Computed values

AlSc2N3 (space group I4/mmm), at 4.5 GPa by HSE06 → calculated energy band gap 1.27 eV
MgZn2S3 (space group P3m1) by HSE06+BSE → RI at 589 nm (incl. excitons) 2.433
HfHgCl6 (space group R-3) by PET-OMat-S (machine-learned potential) → modulus of rigidity (Hill average) 5.58 GPa, Young's modulus (Voigt–Reuss–Hill average) 14.95 GPa, elastic stiffness c11 20.53 GPa, elastic stiffness c12 9.44 GPa, elastic stiffness c13 11.78 GPa, elastic stiffness c33 40.30 GPa
vulcanite CuTe (space group Pmmn) by OFR2 → average Fermi velocity 7.139 10⁵ m/s
Pt5Al3 (space group Cmmm) by r²SCAN+SOC → average DOS within approximately ±0.2 eV of the Fermi level 0.308 states/eV per atom
Sn2Ag (space group Fm-3m), under biaxial strain of +1.6% in the (111) plane, other dimensions fixed by PBEsol → elastic strain energy 5.347 meV/atom, mean in-plane normal stress in the tension-positive convention 2.011 GPa
Ti6Si2As (space group P-62m) by PET-OMAD-S (machine-learned potential) (remark: without LO-TO splitting) → highest Γ-point phonon frequency 390 cm^-1
PbRhTiLi (space group F-43m) by HLE16 (remark: doubtful) → average high-frequency dielectric constant 29.22, isotropically averaged refractive index n(λ → ∞) 5.406
MgAg2SiSe4 (space group I-42m) by HISS+SOC → calculated minimum direct band gap 2.245 eV
Ga3Tl2P3S3 (space group Pm) by PET-OMAD-S+D3(BJ) (machine-learned potential) → cell volume per atom 22.3 Å^3/atom
RuW2N (space group P-6m2) by HSEsol → calculated energy band gap 0.00 eV
Zn3HgTe3S (space group Cm) by Stillinger-Weber (force field) → modulus of rigidity (Hill average) 22.55 GPa, Young's modulus (Voigt–Reuss–Hill average) 60.44 GPa, max. Γ phonon freq. (computed cell) 401.7 cm^-1, energy relative to the composition-weighted average of HgZn3S4 and HgZn3Te4 in their Cm forms 32.05 meV/atom, Poisson's ratio (Voigt–Reuss–Hill average) 0.340, isotropic aggregate V_P 3.885 km s⁻¹
Zn3MgCd2O6 (space group P1) by r²SCAN+D3(BJ) → cell volume per atom 13.0 Å^3/atom
BaSrSbI (space group R3m) by r2SCAN → cell volume per atom 43.3 Å^3/atom
Ga3BP3Bi (space group Amm2) by HSE12s+SOC → calculated minimum direct band gap 0.785 eV
Sn2Se (space group Cmcm), at 2 GPa by rVV10 → softest optical mode frequency at q = 0 (negative if unstable) -26.27 cm^-1
CsAg2Cl2I (space group P21/m) by r2SCAN → calculated density 4.547 g cm⁻³, average nearest-neighbour interatomic distance 2.802 Å, unit-cell parameter a 7.796 Å, b 5.862 Å, length of lattice vector c 9.250 Å, lattice angle β of the conventional cell 109.3 °
GaGe3C3N (space group Pm), constrained to the GaSi3C3N lattice by r2SCAN → softest optical mode frequency at q = 0 (negative if unstable) 148.3 cm^-1, average high-frequency dielectric constant 6.501, isotropically averaged refractive index n(λ → ∞) 2.550
PdMoTi2 (space group Fm-3m) by PBEsol → compression modulus 189 GPa
GaInZn4O7 (space group P6_3/mmc), ε_biax = -1.2% in the (11-20) plane by r2SCAN → cell volume per atom 11.6 Å^3/atom
Al3CuLa2 (space group P3m1) by PBEsol → compression modulus 60 GPa
WTi2S5Te (space group P3m1) by LDA → magnetization M 0.02 μB/atom
L10 PtV by MS2 → cell volume per atom 13.9 Å^3/atom; vs expt.: volume = 14.08 Å³/atom (diffraction)
ZnHf (space group Pm-3m) by r2SCAN → cell volume per atom 17.6 Å^3/atom
SnSi4C5 (space group Imm2) by PET-MAD-S 1.6 (machine-learned potential) → formation energy per atom -0.06 eV atom⁻¹
Ti3RuCN (space group Amm2), constrained to the HfTi3CN lattice by HISS → calculated energy band gap 0.00 eV
AuKH2 (space group R-3m) by PBEsol+D3 → formation energy per atom -0.12 eV atom⁻¹
AgIrHfSc (space group F-43m) by mBEEF → average DOS within approximately ±0.2 eV of the Fermi level 0.668 states/eV per atom, average Fermi velocity 4.145 10⁵ m/s
zinc blende cadmium(II) telluride (space group F-43m) by r2SCAN → cell volume per atom 35.3 Å^3/atom; vs expt.: volume = 34.01 Å³/atom (diffraction)
VZrSe2Te2 (space group P3m1) by PBEsol+DMFT → long-time d-shell moment in the paramagnet (maximum over sites) 1.472 μB, highest instantaneous on-site magnetic moment of the d electrons 2.251 μB, ratio of the quasiparticle effective mass to the band mass 2.489
CuAu-ordered copper indium disulfide, ε_biax = +3% in the (100) plane by TPSSh → cell volume per atom 22.3 Å^3/atom; vs expt.: unstrained CuInS2 (I-42d): volume = 21.20 Å³/atom (diffraction)
Na5LiO6 (space group R32) by r²SCAN+D3(BJ)-ATM → formation energy per atom -1.19 eV atom⁻¹